Computed values

- BeCd6Te7 in R3, rhombohedral, keeping the BeHg6Te7 lattice: HSE06 computed smallest direct gap 1.801 eV
- HfZrO4 in Cmmm, orthorhombic: HSE06 computed smallest direct gap 5.339 eV, shear modulus (Hill average) 107.8 GPa, Young's modulus (Hill average) 278.9 GPa, Poisson's ratio (Hill average) 0.294, longitudinal speed of sound in a polycrystal 7.089 km/s, transverse speed of sound in a polycrystal 3.830 km/s
- Tl2Ga2S3Se in R3m: N12-SX computed smallest direct gap 0.883 eV
- V2MoO8 in Cmm2, orthorhombic, uniaxial strain ε = +1.5% along [100]: evGW0@PBEsol (remark: doubtful: differences from other cells or methods may come from unequal k-meshes, smearings or other settings) computed smallest direct gap 2.852 eV
- Cs4Au2AsSb in Amm2, orthorhombic: TASK computed smallest direct gap 2.061 eV
- Cu6TaVTe8 in P-4m2, +1% biaxial strain in the (110) plane: MS2 computed smallest direct gap 1.014 eV
- Ag2ZnGeSe4 in Pmn21, orthorhombic: evGW0@r2SCAN computed smallest direct gap 1.011 eV
- Rb3NbO4 in I-42m, +3% biaxial strain in the (100) plane: HSE06 computed smallest direct gap 4.640 eV, energy relative to the unstrained cell 4.693 meV/atom, mean in-plane stress, positive in tension 1.061 GPa
- CdSiN2 in I-42d, tetragonal, +2.4% equibiaxial strain in (001): DD-r2SCANH computed smallest direct gap 3.896 eV
- Sb2S2Se in I41md, tetragonal: HSE06 computed smallest direct gap 2.379 eV [experimental value: Sb2S2Se (alloy, Pnma): band gap = 1.42 eV (film, optical transmission)]
- HfSiO4 in F-43m, cubic, +2.4% axial strain along [110] at fixed cross-section: evGW0@r2SCAN computed smallest direct gap 7.377 eV
- ZnGa2SnN4 in Pm, monoclinic: HSEsol computed smallest direct gap 1.436 eV
- BeHg3S4 in P-43m, cubic, +2.4% equibiaxial strain in (001): M06-SX computed smallest direct gap 1.582 eV
- Sn2SeO5 in P-421c, tetragonal, keeping the Sn2SO5 lattice: HISS computed smallest direct gap 4.460 eV
- Pb3O4 in P42/mbc: GW (G0W0 from r2SCAN) computed smallest direct gap 2.310 eV
- Rb2SBr4 in I4/mmm, +1.5% shear strain between [100] and [001]: PBEsol0 computed smallest direct gap 3.881 eV
- C2H7N3Se2 in P-1, triclinic: vdW-DF-cx computed smallest direct gap 1.067 eV
- brannerite-type ZnV2O6: HSE12 computed smallest direct gap 4.138 eV [experimental value: smallest direct gap = 2.6 eV (powder, diffuse reflectance)]
- Sn2HfS4Se2 in C2/m, monoclinic: r2SCANh computed smallest direct gap 1.470 eV
- Sb2Se3 in R-3c: HSE06 computed smallest direct gap 0.987 eV [experimental value: Sb2Se3 (orthorhombic, Pnma): smallest direct gap = 1.17 eV (298 K)]
- Ga2Al2NP3 in Cm, +2% biaxial strain in the (100) plane: HSE06 computed smallest direct gap 1.220 eV, hole mass (harmonic mean over directions) 0.280 m_e, energy relative to the unstrained cell 10.17 meV/atom, mean in-plane stress, positive in tension 4.502 GPa
- γ-Si3N4 in Fd-3m, cubic, uniaxial strain ε = +0.8% along [110]: PBEsol computed smallest direct gap 3.163 eV [experimental value: unstrained Si3N4 (Fd-3m): band gap = 5.05 eV]
- Cu2GaAlSe4 in Aem2, orthorhombic: HSE06 computed smallest direct gap 0.870 eV
- K2CaH4 in I4/mmm: HSE06 computed smallest direct gap 4.656 eV